compound	space group	method	volume [Å³ per atom]	experiment
HgSrO₂	R3̄m, no. 166	GGA-PBEsol	19.9	HgSrO2 (P3221): volume = 20.14 Å³/atom (diffraction)
Y₅FeTe₄	I4/m, no. 87	GGA-PBEsol	27.2	-